SrGaSi₂ (P4/mmm, #123), P = 0.5 GPa by revPBE -> cell volume per atom 21.5 Å^3/atom
Ir3Co7 (P3m1) by PBEsol -> cell volume per atom 11.8 Å^3/atom
Mg₃CdF₈ (Cmmm, #65), uniaxial strain ε = +4.5% along [100] by PBEsol -> cell volume per atom 12.4 Å^3/atom
wurtzite gallium monoarsenide by SCAN -> cell volume per atom 22.8 Å^3/atom [observed: GaAs (F-43m): volume = 22.59 Å³/atom (diffraction)]
SnGeO₃ (C2/m, #12) by r²SCAN+D3(BJ) -> cell volume per atom 13.6 Å^3/atom
hcp elemental ruthenium by GFN1-xTB (tight binding) -> cell volume per atom 14.1 Å^3/atom [observed: volume = 13.57 Å³/atom (diffraction)]
La₂YLuO₆ (Pm, #6), uniaxial strain ε = -3% along [100] by MACE-MPA-0 (machine-learned potential) -> cell volume per atom 14.7 Å^3/atom
InGa₃P₃As (Cm, #8), ε_biax = -3% in the (001) plane by PBEsol -> cell volume per atom 21.1 Å^3/atom
Cd2AsCl (P3m1) by PBE+D3(BJ) -> cell volume per atom 29.2 Å^3/atom
BaSrHfZrO₆ (Pmmm, #47) by SevenNet-0 (machine-learned potential) -> cell volume per atom 14.8 Å^3/atom
Hf2TiGeSi4 (Pm), +2.4% uniaxial strain along [010] by PET-OMat-S (machine-learned potential) -> cell volume per atom 17.0 Å^3/atom
4H-zinc monosulfide, ε_biax = +1.2% in the (0001) plane by PBEsol -> cell volume per atom 19.5 Å^3/atom [observed: unstrained ZnS (4-layer polytype, P63mc): volume = 19.81 Å³/atom (diffraction)]